Simulation summary

At the LDA level, a (110) surface slab of titanium iron antimonide (TiFeSb) (approx. thickness 8 Å, Sc instead of the outermost Ti) shows an average DOS within approximately ±0.2 eV of the Fermi level of 1.033 states/eV per atom, a spin polarization near EF of -2.94 % and a highest spin moment of any atom of 0.267 μB.
At the PBE+D3(BJ) level, the rock-salt potassium fluoride (110) surface (t_film = 5.6 Å) (remark: doubtful: it includes the strain energy of another functional's geometry) shows a surface energy per unit area of 0.57 J m⁻².
According to HSEsol, the CuInSeS (010) surface (Cc) (t_film = 11.9 Å) has a computed band gap of 1.45 eV. In experiments on bulk CuInSeS (alloy, I-42d), the band gap is 1.2 eV.
According to r²SCAN+rVV10, novgorodovaite (CaCH2O3Cl) has a computed max. energy gap near EF of 4.013 eV and a computed highest occupied to lowest unoccupied eigenvalue gap of 4.013 eV.